Computed values

Within r²SCAN+rVV10, Pb2Bi2O2S3 (C2/m, no. 12) is found to have a computed E_gap of 1.27 eV.
Be4GaAsTe4 (Imm2) was studied in hybrid DFT (HSE06), where its computed E_gap equals 2.38 eV.
the strontium palladium sulfide SrPd3S4 (Pm-3n, no. 223) was studied in r²SCAN+rVV10, where its computed E_gap equals 0.00 eV.
HgNbO3 (P-1) was studied in hybrid DFT (HSE06), where its computed E_gap equals 3.39 eV.
Within r²SCAN+rVV10, KLiWO4 (P63) is found to have a computed E_gap of 5.08 eV.
Ag9GaS6 (P213) was studied in r²SCAN+rVV10, where its computed E_gap equals 0.88 eV.
Within hybrid DFT (HSE06), the indium gallium sulfide InGaS3 (Cmc21, no. 36) is found to have a computed E_gap of 2.77 eV. Experimentally, InGaS3 (P61) has a band gap of 2.73 eV (imaging spectroscopic ellipsometry).
Within hybrid DFT (HSE06), the lead tin sulfide PbSn2S6 (P-31m, no. 162) is found to have a computed E_gap of 1.31 eV.
Within DD-r²SCANH, the lithium magnesium aluminum oxide LiMg2AlO4 (Cmmm, no. 65) is found to have a computed E_gap of 9.47 eV.
Within DFT (r2SCAN), Hf2MnInBi2 intermetallic (P4/mmm, no. 123) is found to have a computed E_gap of 0.00 eV.
LiBO2 (I-42d, no. 122) was studied in hybrid DFT (HSE06), where its computed E_gap equals 9.21 eV. As measured, LiBO2 (P21/c) has an optical gap of 7.56 eV (vacuum-UV transmission cutoff).
the rubidium scandium indium oxide Rb2ScInO4 (Pm, no. 6) was studied in hybrid DFT (HSE06), where its computed E_gap equals 4.40 eV.